Band gap: theory against experiment

NdS (Fm-3m)
- calculated, HSE06 hybrid DFT: 0.00 eV
- calculated, DFT-LDA: 0.00 eV
- calculated, DFT (PBEsol): 0.00 eV
- experiment: 0 eV (NaCl type, a metal, no gap)

CrSiTe3 (R-3)
- calculated, DFT (PBE): 0.24 eV
- calculated, PBE0: 1.51 eV
- calculated, mBJ: 0.96 eV
- experiment: 0.4 eV (layered rhombohedral R-3, single crystal, 300 K, UV-visible absorption)

UCu5 (F-43m)
- calculated, DFT (PBE): 0.00 eV
- calculated, r2SCAN meta-GGA: 0.00 eV
- calculated, HSE06 hybrid DFT: 0.00 eV
- experiment: 0 eV (a metal, no gap)

halite (NaCl)
- calculated, GW (G0W0 from LDA): 8.08 eV
- calculated, GW (G0W0 from PBEsol): 8.02 eV
- calculated, HSE06 hybrid DFT: 6.56 eV
- experiment: 8.5 eV (NaCl structure, approximate value)
- experiment: 8.97 eV
- experiment: 9.0 eV
- experiment: 8.9 eV

LuPd3 (Pm-3m)
- calculated, DFT-LDA: 0.00 eV
- calculated, DFT (PBEsol): 0.00 eV
- calculated, DFT (PBE): 0.00 eV
- experiment: 0 eV (a metal, no gap)

Ba2OTe (P4/nmm)
- calculated, GW (G0W0 from r2SCAN): 3.26 eV
- calculated, HSE06 hybrid DFT: 2.64 eV
- calculated, GW (G0W0 from HSE06): 3.28 eV
- experiment: 3.0 eV (optical gap, approximate value)

Rb2Cu2TiS4 (P42/mcm)
- calculated, DFT (PBEsol): 1.60 eV
- calculated, PBE0: 3.33 eV
- calculated, HSE06 hybrid DFT: 2.63 eV
- experiment: 2.19 eV (optical absorption)

CuP2 (P21/c)
- calculated, HSE06 hybrid DFT: 1.52 eV
- calculated, GW (G0W0 from PBEsol): 1.22 eV
- calculated, PBE0: 2.20 eV
- experiment: 1.51 eV (optical absorption edge at room temperature)
- experiment: 1.55 eV (optical absorption edge at room temperature)

LaCuOSe (P4/nmm)
- calculated, DFT (PBE): 1.49 eV
- calculated, HSE06 hybrid DFT: 2.72 eV
- calculated, GW (G0W0 from PBE): 2.49 eV
- experiment: 2.8 eV (powder, diffuse reflectance absorption edge)
- experiment: 2.82 eV (tetragonal, direct)

Sm2Te3 (Pnma)
- calculated, DFT-LDA: 0.00 eV
- experiment: 0.7 eV

Heusler YbPd2Sn
- calculated, r2SCAN meta-GGA: 0.00 eV
- experiment: 0 eV (a metal, no gap)

LiGaSe2 (I-42d)
- calculated, r2SCAN meta-GGA: 2.70 eV
- calculated, GW (G0W0 from r2SCAN): 3.76 eV
- calculated, DFT-LDA: 2.12 eV
- experiment: 3.4 eV (powder, optical band gap)
- experiment: 3.3 eV (powder, diffuse reflectance)